Simulation summary

[LDA] rhombohedral Sb2Se3: bulk modulus = 48 GPa [experimental value: Sb2Se3 (Pnma): bulk modulus = 30 GPa (powder, pressure-volume equation of state)]
[rev-vdW-DF2] hexagonal ordered W0.5Mo0.5S2 [P-6m2, No. 187]: formation energy = -1.0 eV/atom
[MACE-MPA-0+D3(BJ) (machine-learned potential)] monoclinic YLuTa2O8 [P2, No. 3] (remark: without LO-TO splitting): highest zone-center phonon = 792 cm-1
[PBE+U] tetragonal KCa2V3O10 [P4/mmm, No. 123]: magnetic moment = 0.0 μB/atom
[LAK] InGa2B2As5 [I-4m2]: electron effective mass = 0.10 m_e
[PBEsol] hexagonal CaIn2 [P6_3/mmc, No. 194], biaxially strained by +1% in the (10-10) plane: calculated band gap = 0.0 eV
[r²SCAN+D3(BJ)] wurtzite AlSb [P6_3mc, No. 186]: elastic constant C33 = 122.6 GPa, elastic constant C44 = 25.44 GPa, Poisson's ratio (Hill average) = 0.267, Vickers hardness (empirical estimate) = 4.805 GPa, longitudinal speed of sound in a polycrystal = 4.862 km/s, transverse speed of sound in a polycrystal = 2.740 km/s [experimental value: AlSb (F-43m): Knoop hardness = 4 GPa, longitudinal speed of sound = 4.85 km/s (298 K), transverse speed of sound = 2.84 km/s; AlSb (zincblende, F-43m): Poisson's ratio = 0.33]
[MACE-MPA-0 (machine-learned potential)] tetragonal Mn2Ir3Au3 [P-4m2, No. 115] (remark: without LO-TO splitting): highest zone-center phonon = 209 cm-1
[HSE06] trigonal ordered Mg0.25Zn0.75S0.75Te0.25 [P3m1, No. 156], -1.5% [11-20] uniaxial strain: calculated band gap = 1.2 eV
[PET-MAD-S 1.6 (machine-learned potential)] monoclinic ordered SnS0.5Te0.5 [Cm, No. 8], -2% [100] uniaxial strain: energy relative to the unstrained cell = 0.836 meV/atom, uniaxial stress, positive in tension = -0.471 GPa
[PBE] InAl7N8 [P4/mmm]: calculated smallest direct gap = 3.678 eV
[PBEsol] NbN [Fm-3m], at 3 GPa: lattice constant a = 4.366 Å, density = 8.535 g/cm³, mean distance to the nearest neighbour = 2.183 Å, shortest distance from Nb to its first shell of neighbours = 2.183 Å, longest distance from Nb to its first shell of neighbours = 2.183 Å, change in volume = -0.877 % [experimental value: NbN (cubic, Fm-3m) at ambient pressure: density = 8.47 g/cm³ (298 K); NbN (δ, cubic, Fm-3m) at ambient pressure: a = 4.39 Å]
[SevenNet-0 (machine-learned potential)] tetragonal Si5C3Ge2 [I-4m2, No. 119], biaxially strained by -3% in the (001) plane (remark: doubtful: it relaxed to a cell whose proportions differ from the given one's by over 8%): volume = 14 Å³/atom
[PBE] orthorhombic Li10Pr2Fe [Fmmm, No. 69]: lattice constant a = 5.942 Å, lattice constant b = 9.478 Å, lattice constant c = 19.48 Å
[PBE] HfVS4 [P21/c]: density of states within about 0.4 eV of the Fermi level = 0.411 states/eV per atom, spin polarisation near the Fermi level = 83.31 %, largest spin moment on one atom = 1.445 μB
[PET-OMat-S (machine-learned potential)] hexagonal PrRu3C2 [P6/mmm, No. 191] (remark: without LO-TO splitting): highest zone-center phonon = 585 cm-1